Within SCAN, SnSi6Ge7 [R3, #146] ((0001) biaxial strain, ε_∥ = +1.6%, ε_⊥ = 0) is found to have a hole conductivity effective mass (directional harmonic mean) of 0.133 m₀.

Ga3InTe4 [P3m1, #156] (uniaxial [1-100] strain of -1%) was studied in PBE0@PBE, where its calculated E_g (direct) equals 1.558 eV.

Within PBE0@PBE, Zn5CdTe6 [P3m1, #156] is found to have a calculated band gap of 2.30 eV.

HfSnS4 [Imma] was studied in MACE-MPA-0 (machine-learned potential), where its mean atomic volume equals 23.9 Å3/atom.

Within GFN1-xTB (tight binding), Sn3Ge5 [P3m1, #156] (uniaxial [1-100] strain of +1%) is found to have a mean atomic volume of 27.4 Å3/atom.

Within PBEsol, beta-silver iodide [P63mc, #186] is found to have a length of lattice vector a of 4.559 Å, a c-axis length of 7.449 Å, a calculated density of 5.815 g/cm³, an average nearest-neighbor distance ⟨d_NN⟩ of 2.792 Å and a shortest interatomic distance involving Ag of 2.792 Å. As measured, it has a = 4.596, c = 7.5 Å (iodargyrite, zincite type, 298 K, X-ray diffraction) and a density of 5.683 g/cm³ (α, hexagonal, 293 K).

Within r²SCAN, B6AlSb7 [R3] (remark: doubtful: it includes the strain energy of another functional's geometry) is found to have a formation energy from the elements of 0.32 eV atom⁻¹.

Within PBEsol, Ni3CoSi4 [R3, #146] (uniaxial [0001] strain of -1%) is found to have a DOS within ~0.2 eV of E_F of 0.270 states/eV per atom, an energy difference ΔE with respect to the unstrained lattice of 0.777 meV atom⁻¹ and a uniaxial normal stress (compression negative) of -2.415 GPa.

Within PBE+U, Ba2FeWO6 [I4/mmm] is found to have a largest on-site spin moment of 3.740 Bohr magnetons. In the lab, Ba2FeWO6 (I4/m) shows an ordered moment of 3.49 μB (for Fe, 10 K, neutron powder diffraction).

Within HSE06@PBE, Y3Si6N11 [P4bm] (at 12 GPa) is found to have a calculated E_g (direct) of 4.622 eV.

VZn3N3 [P63/mmc, #194] was studied in PET-OMAD-S (machine-learned potential), where its formation energy from the elements equals -0.24 eV atom⁻¹.

NiPtGeSi [Pm, #6] was studied in optB88-vdW, where its calculated band gap equals 0.00 eV.

Ta2Se8I [I422, #97] (-0.8% biaxial strain parallel to (001)) was studied in PBEsol, where its energy difference ΔE with respect to the unstrained lattice equals 0.670 meV atom⁻¹ and its mean in-plane stress (negative in compression) equals -0.533 GPa.

Within PBEsol, CdZn2Mg3O6 [P31m, #157] (remark: doubtful) is found to have a hole conductivity effective mass (directional harmonic mean) of 0.696 m₀.

Hg3CdI8 [P-42m, #111] was studied in HSE06@PBE, where its calculated E_g (direct) equals 2.136 eV.

Within PET-OMat-S (machine-learned potential), Al4AsSb2P [Pm, #6] is found to have an elastic-constant Debye temperature T_D of 331.6 K.

Rb2FCl [P4/mmm] was studied in PET-MAD-S 1.6 (machine-learned potential), where its lowest zone-centre optic mode frequency (negative when imaginary) equals -53.83 1/cm.

Within PBE+D4, ZnCdO2 [P3m1, #156] is found to have a lowest zone-centre optic mode frequency (negative when imaginary) of 62.65 1/cm.

Within PET-OMat-S (machine-learned potential), TaBaO3 [Pm-3m, #221] is found to have a bulk modulus B_0 of 174 GPa.

Within MACE-MPA-0 (machine-learned potential), In6La [P4/nbm, #125] is found to have a formation energy from the elements of -0.22 eV atom⁻¹.

Within GFN1-xTB (tight binding), GeSi5N8 [R-3m, #166] (-3% biaxial strain parallel to (0001)) is found to have an energy difference ΔE with respect to the unstrained lattice of 29.79 meV atom⁻¹ and a mean in-plane stress (negative in compression) of -18.22 GPa.

Within PET-MAD-S 1.6 (machine-learned potential), TiSiC2 [P3m1] is found to have a C44 of 74.07 GPa, a ν (Hill average) of 0.256, a longitudinal sound velocity v_l (polycrystalline) of 9.553 km/s, a transverse wave speed c_T in a polycrystalline solid of 5.475 km/s and an elastic-constant Debye temperature T_D of 799.4 K.

Within PBE, ZrBa2Si2O8 [P4bm, #100] ((001) biaxial strain, ε_∥ = +3%, ε_⊥ = 0) is found to have a calculated E_g (direct) of 4.456 eV.

Within PET-MAD-S 1.6 (machine-learned potential), Al5Nb [P6322, #182] (uniaxial [0001] strain of -1.6%) is found to have a mean atomic volume of 15.9 Å3/atom.